1. (110)-oriented CaO₄Sr₃ surface in No. 221: the study of adsorption in HSE06 (starting from r2SCAN's structures) E_ads(F) from HSE06 0.38 eV
2. CaRh2Si in P63/mmc, (0001) surface: r2SCAN work function Φ 2.8 eV
3. ZrSiO4 in I41/amd: r2SCAN (∂E_g/∂T)_V at T ≈ 300 K (fixed cell, r²SCAN phonons) -0.543 meV/K
4. Li2CdSnTe4 in I-4: the study of doping limits (r2SCAN+rVV10, against HSE06's band edges) CBM energy minus n-type Fermi-level pinning energy 0.56 eV, p-type doping limit relative to the valence band maximum 0.67 eV
5. Ag₂Sr₃ in No. 148: r2SCAN volume 36 Å^3/atom [expt.: volume 35.54 Å³/atom (diffraction)]
6. B₂Pd₁₃ in No. 2: r2SCAN volume 14 Å^3/atom
7. (110)-oriented CaGe₂MnO₆ surface in No. 15: r2SCAN+U+rVV10 electron affinity (semilocal DFT) 3.91 eV, semi-local DFT ionization potential (IP) 5.76 eV
8. HgCd2O3 in R-3m: r2SCAN r2SCAN high-frequency relative permittivity 5.72
9. Au₁₆SrY₁₅ in No. 225: r2SCAN ΔE_f -0.9 eV per atom
10. LaSnBi in Cmcm, (130) surface: r2SCAN (remark: on (130), next to La and Sn) DFT-r2SCAN reaction barrier for H₂ dissociation from the adsorbed molecular precursor 0.26 eV, activation barrier E_a for dissociative adsorption of H₂(g) calculated with the r2SCAN functional 0.044 eV, dissociative chemisorption energy of H₂ with fragments on neighbouring sites at the r²SCAN level -0.24 eV, transition-state energy E_TS for dissociative adsorption of H₂ (r²SCAN) 0.04 eV
11. Bi₄Sb₂Se₃ in No. 164: HSE06+D3 formation energy E_f of the most favorable swap defect between two different elements 0.47 eV
12. Pd4PbSb3 in Imm2: r2SCAN volume 21 Å^3/atom